Simulation summary

compound  symmetry  system  functional  remark  result  experimental value
Al2SSe2  Cc  -  DFT (PBEsol)  -  V/N 24 Å³ per atom  -
In4Cu3Co  P4/mmm, #123  -  MACE-MPA-0 (machine-learned potential)  doubtful: it relaxed to a cell whose proportions differ from the given one's by over 8%  V/N 17 Å³ per atom  -
ordered Ca3Sn0.5Si0.5O  P4/mmm, #123  (110)-plane biaxial strain: +2.4%, cell clamped out of plane  r2SCAN meta-GGA  doubtful: the gap is so narrow that the bands may be crossed or inverted  calculated minimum vertical band gap 0.071 eV  -
HfVNb2N2  Amm2  -  DFT (PBEsol)  -  ΔEf -1.0 eV/atom  -
Fe9Mo3Co2  Amm2  at 5 GPa  DFT (PBEsol)  -  V/N 12 Å³ per atom  -
Al3Ga2O8  C2/m, #12  ε_[100] = -0.5%, uniaxial  DFT (PBEsol)  -  density of states within about 0.4 eV of the Fermi energy 0.382 states/eV per atom; strain-induced change in total energy 0.162 meV atom⁻¹; σ_uniaxial (tensile > 0) -0.941 GPa  -
ordered InP0.5As0.5  Pm, #6  ε_biax = +0.5% in the (100) plane  DFT (PBEsol)  -  V/N 27 Å³ per atom  -
Fe5Pt3  I4/mmm  -  r2SCAN meta-GGA  -  V/N 14 Å³ per atom  -
Ba2FePbO6  Fm-3m  at 12 GPa  PBEsol+U  not the ground state  V/N 13 Å³ per atom  -
CaAs2O4  I4/mmm, #139  -  DFT (PBEsol)  doubtful  average high-frequency dielectric constant 8.704; orientationally averaged refractive index in the long-wavelength limit 2.950  -
tetragonal ZrSrO3  -  at 3 GPa  DFT (PBEsol)  -  calculated band gap Eg 3.8 eV  -
ZrMo2SiC4  P3m1  -0.5% biaxial strain in the (11-20) plane  HSE06 hybrid DFT  -  calculated band gap Eg 0.0 eV  -
beta-GaAgO2  -  (100)-plane biaxial strain: +1%, cell clamped out of plane  HSE06 hybrid DFT  -  photon energy at which the absorption coefficient reaches 10 μm⁻¹ 3.598 eV; reflectance R at λ = 589 nm 15.72 %; 589 nm refractive index 2.289; k (589 nm) 0.213; 193 nm refractive index 1.982; k (193 nm) 0.561  -
AlSc2InO5  P3m1, #156  -  rev-vdW-DF2  -  ΔEf -2.9 eV/atom  -
Cs6O2ClBr  Cmmm  -  TASK  -  CBM effective mass 0.43 m0  -
inverse perovskite InSc3N  -  at 3 GPa  PET-OMAD-S (machine-learned potential)  -  V/N 17 Å³ per atom  InSc3N (Pm-3m) at ambient pressure: volume 17.60 Å³/atom (diffraction)
Ti  P6/mmm  +2.4% shear strain between [11-20] and [1-100]  DFT-LDA  -  density of states within about 0.2 eV of the Fermi energy 1.012 states/eV per atom; average electron speed at the Fermi level 2.359 10⁵ m/s; strain-induced change in total energy 1.619 meV atom⁻¹; shear component of the stress tensor 1.383 GPa  -
Co2IrW  Cmcm, #63  ε_biax = -1.6% in the (010) plane  PET-OMat-S (machine-learned potential)  -  strain-induced change in total energy 11.99 meV atom⁻¹; mean in-plane stress (negative in compression) -9.747 GPa  -
ordered Zr0.8Ti0.2N  C2/m, #12  -  DFT (PBEsol)  -  density of states within about 0.2 eV of the Fermi energy 0.381 states/eV per atom  -
AuC6F5  Cmcm, #63  -  r2SCAN+D3(BJ)  -  calculated minimum vertical band gap 2.693 eV  -
CuAgIr4  Amm2, #38  under uniaxial strain of +2.4% in the [010] direction, other dimensions fixed  DFT-LDA  -  calculated band gap Eg 0.0 eV  -
Al3Mo2Cu  P4/mmm  +1% biaxial strain in the (001) plane  DFT (PBEsol)  -  V/N 15 Å³ per atom  -
CdPt2Sc  P4/mmm, #123  -  r2SCAN-L  doubtful: it relaxed to a cell whose proportions differ from the given one's by over 8%  density of states within about 0.2 eV of the Fermi energy 0.598 states/eV per atom; average electron speed at the Fermi level 5.338 10⁵ m/s  -
Ni2PtCo3FeMn  P2/m, #10  ε_biax = +3.6% in the (001) plane  DFT (PBEsol)  -  density of states within about 0.2 eV of the Fermi energy 1.074 states/eV per atom; electron spin polarization in an energy window around EF -33.76 %; max. atomic spin moment ms 3.093 μ_B; strain-induced change in total energy 34.97 meV atom⁻¹; mean in-plane stress (negative in compression) 13.17 GPa  -